yttrium oxide iodide (No. 129) was studied in MACE-MPA-0+D3(BJ) (machine-learned potential), where its shear modulus (Hill average) equals 18.97 GPa, its Young's modulus (Hill average) equals 47.16 GPa, its elastic constant C11 equals 123.6 GPa, its elastic constant C12 equals 18.81 GPa, its elastic constant C13 equals 11.11 GPa and its elastic constant C33 equals 24.14 GPa.
Within HSE06, a MgTe$_{3}$(100) slab (No. 113) (7.8 Å slab) (remark: doubtful: the cells may differ in a second way, such as a distortion that only some of them made, so their differences needn't come from the stated change) is found to have an ionization potential of 5.57 eV.
a silver diphosphide(001) slab (No. 14) (10.7 Å slab) was studied in PBEsol, where its ionization potential equals 5.18 eV.
Al at the Si position (Al$_{Si}$) in SiGe (No. 166) (12.5% Al doping, in-plane biaxial strain of -1%, (0001) orientation (pseudocubic {111})) was studied in PBEsol, where its lattice constant a equals 3.893 Å, its lattice constant c equals 19.39 Å, its mean distance from the doped site to its 4 nearest neighbours equals 2.410 Å and its change in volume per atom equals 0.827 %.
Within HSEsol, a Cd$_{5}$S$_{2}$Se$_{2}$Te(100) slab (No. 119) (8.6 Å slab) is found to have an ionization potential of 6.00 eV.
Within r²SCAN, a fluorite-type cobalt disilicide(111) slab (No. 225) (12.3 Å slab) is found to have a work function of 5.17 eV. Experiment gives CoSi2 (Fm-3m) a work function of 4.4 eV.
A neutral S vacancy in Mo2SSe3 (P-3m1) (36-atom cell) was studied in optB88-vdW, where its calculated gap between filled and empty levels equals 0.000 eV.
Within PBE, Na$_{2}$TaNbO$_{6}$ (No. 146) is found to have a lattice constant a of 5.543 Å and a lattice constant c of 13.84 Å.
Within PBE, a wurtzite gallium monoarsenide(11$\bar{2}$0) slab (6.1 Å slab) is found to have a surface energy of 0.52 J/m². As measured, GaAs (zinc-blende, F-43m) has a surface energy of 0.86 J/m² ((110) face).
A two-dimensional (2D) nanosheet of tin(II) oxide (No. 31) (number of layers: 1) was studied in r²SCAN+rVV10, where its calculated band gap equals 2.88 eV. As measured, SnO (P4/nmm) has an optical gap of 4.2 eV (nanostructure, 1 layer, electron energy-loss onset).
Within r²SCAN, an YSc$_{3}$InN$_{5}$(010) slab (No. 44) (4.6 Å slab) (remark: doubtful: it includes the strain energy of another functional's geometry) is found to have a surface energy of 1.07 J/m².
Within PBEsol, the (10-11) surface of Sn4As3 (R-3m) (7.0 Å film) is found to have a work function of 4.40 eV.
Within PBE, a HfTa$_{2}$O$_{6}$(10$\bar{1}$0) slab (No. 164) (12.6 Å slab) is found to have a mean distance to the nearest neighbour of 2.017 Å, a distance between the film's outermost nuclei of 12.59 Å and a shortest distance between two atoms of 1.889 Å.
Ca$_{6}$HfO$_{8}$ (No. 225) was studied in WC, where its calculated widest gap near the Fermi level equals 4.113 eV and its calculated gap between filled and empty levels equals 4.113 eV.
A (11-20) film of NbN (about 9 Å thick, with Ta for the outermost Nb) was studied in PBE, where its mean distance to the nearest neighbour equals 2.155 Å, its height between the outermost atoms equals 7.200 Å and its distance from a replaced site to the nearest atom of the rest of the film equals 2.051 Å.
Within PET-OMat-S (machine-learned potential), an alpha-nickel sulphide(11$\bar{2}$0) slab (5.1 Å slab) is found to have a surface energy of 0.42 J/m².